{"compound": "delafossite YCuO2", "space_group": "R-3m, No. 166", "method": "PET-OMAD-S+D3(BJ) (machine-learned potential)", "mean atomic volume [A^3/atom]": 14.8}
{"compound": "HfSnS2Te2", "space_group": "P-3m1", "system": "-1% biaxial strain in the (0001) plane", "method": "r2SCAN+D3(BJ)", "mean atomic volume [A^3/atom]": 26.0}
{"compound": "SnMo3Se3Te5", "space_group": "P3m1", "method": "rev-vdW-DF2", "mean atomic volume [A^3/atom]": 24.6}
{"compound": "Pd3Ni13", "space_group": "P-6m2", "system": "at 10 GPa", "method": "MEAM (force field)", "mean atomic volume [A^3/atom]": 11.3}
{"compound": "NiGaSe2", "space_group": "Fdd2", "method": "r²SCAN", "mean atomic volume [A^3/atom]": 20.9}
{"compound": "CoPtAgCu", "space_group": "Pmm2, No. 25", "method": "HSE", "mean atomic volume [A^3/atom]": 14.6}
{"compound": "Sr2AgBi", "space_group": "Fm-3m, No. 225", "method": "r²SCAN", "mean atomic volume [A^3/atom]": 32.4}
{"compound": "Ga2AlN2Sb", "space_group": "P63mc, No. 186", "method": "rev-vdW-DF2", "mean atomic volume [A^3/atom]": 16.4}
{"compound": "TeBi2", "space_group": "P-3m1, No. 164", "system": "under 1 GPa pressure", "method": "rev-vdW-DF2", "mean atomic volume [A^3/atom]": 34.3}
{"compound": "CaMg2S3", "space_group": "Immm", "method": "HSE", "mean atomic volume [A^3/atom]": 19.4}
{"compound": "ScPt5Ga2", "space_group": "I4/mmm, No. 139", "method": "r²SCAN", "mean atomic volume [A^3/atom]": 15.3}
{"compound": "ordered Ga0.5Al0.5P", "space_group": "P3m1, No. 156", "system": "+2% (0001) biaxial strain", "method": "LDA", "mean atomic volume [A^3/atom]": 20.7}
{"compound": "HfNb2Pd15Si3", "space_group": "Cmmm, No. 65", "method": "PET-OMAD-S (machine-learned potential)", "mean atomic volume [A^3/atom]": 15.1}
{"compound": "SnCd2S2Se", "space_group": "I4mm, No. 107", "system": "+0.75% (110) biaxial strain", "method": "SevenNet-0 (machine-learned potential)", "remark": "doubtful: it relaxed to a cell whose proportions differ from the given one's by over 8%", "mean atomic volume [A^3/atom]": 24.4}
{"compound": "PtI2Br", "space_group": "C2/c, No. 15", "system": "-1% (001) biaxial strain", "method": "GGA-PBEsol", "remark": "doubtful: it relaxed to a cell whose proportions differ from the given one's by over 8%", "mean atomic volume [A^3/atom]": 30.4}
{"compound": "tetragonal BaMoO4", "system": "under uniaxial strain of -3% in the [100] direction", "method": "GGA-PBEsol", "mean atomic volume [A^3/atom]": 16.2, "experiment": "unstrained BaMoO4 (I41/a): volume = 16.67 Å³/atom (298 K, diffraction)"}
{"compound": "CrCu4Rh2Pd", "space_group": "P-4m2, No. 115", "method": "GGA-PBEsol", "mean atomic volume [A^3/atom]": 12.5}
{"compound": "Zr2P2Te", "space_group": "Immm", "method": "PET-OMat-S (machine-learned potential)", "mean atomic volume [A^3/atom]": 25.3}
{"compound": "D022 NbAl3", "method": "rev-vdW-DF2", "mean atomic volume [A^3/atom]": 16.0}
{"compound": "Ni2Ag2Cu3Al3", "space_group": "Cm, No. 8", "system": "under 9 GPa pressure", "method": "PET-OMat-S (machine-learned potential)", "mean atomic volume [A^3/atom]": 13.3}
{"compound": "Si5C", "space_group": "P2/m, No. 10", "method": "PET-OMAD-S (machine-learned potential)", "mean atomic volume [A^3/atom]": 16.3}
{"compound": "In", "space_group": "Im-3m, No. 229", "method": "r²SCAN", "mean atomic volume [A^3/atom]": 26.6, "experiment": "In (I4/mmm): volume = 25.49 Å³/atom (diffraction)"}
{"compound": "tetragonal perovskite SrRuO3", "space_group": "I4/mcm, No. 140", "system": "under 1.5 GPa pressure", "method": "r²SCAN", "mean atomic volume [A^3/atom]": 12.1, "experiment": "SrRuO3 (Pnma) at ambient pressure: volume = 12.08 Å³/atom (diffraction)"}
{"compound": "SnSSe", "space_group": "Ima2", "system": "Ima2 order with 57% unlike pairs", "method": "r2SCAN+D3(BJ)", "mean atomic volume [A^3/atom]": 31.2}
{"compound": "Ti3S3Se2Te", "space_group": "P3m1, No. 156", "method": "rev-vdW-DF2", "mean atomic volume [A^3/atom]": 21.0}
{"compound": "ordered GeS0.2Se0.6Te0.2", "space_group": "R3m, No. 160", "system": "R3m-ordered, unlike-pair fraction 21%", "method": "GGA-PBEsol", "mean atomic volume [A^3/atom]": 22.2}
{"compound": "Hf2TiRu", "space_group": "P4/mmm", "method": "GGA-PBEsol", "mean atomic volume [A^3/atom]": 17.8}
{"compound": "Sc4Ga2O", "space_group": "I4/mmm, No. 139", "method": "r²SCAN", "mean atomic volume [A^3/atom]": 18.6}
{"compound": "Hf2SnTe6", "space_group": "C2/m, No. 12", "method": "BEEF-vdW", "mean atomic volume [A^3/atom]": 34.7}
{"compound": "TaTiW4", "space_group": "C2/m, No. 12", "system": "under uniaxial strain of -0.8% in the [010] direction", "method": "r²SCAN", "mean atomic volume [A^3/atom]": 16.2}
{"compound": "HfCuSiP", "space_group": "P4/nmm, No. 129", "method": "r²SCAN", "mean atomic volume [A^3/atom]": 14.9}
{"compound": "Ni2CuAl6", "space_group": "Immm, No. 71", "method": "HSE", "mean atomic volume [A^3/atom]": 15.3}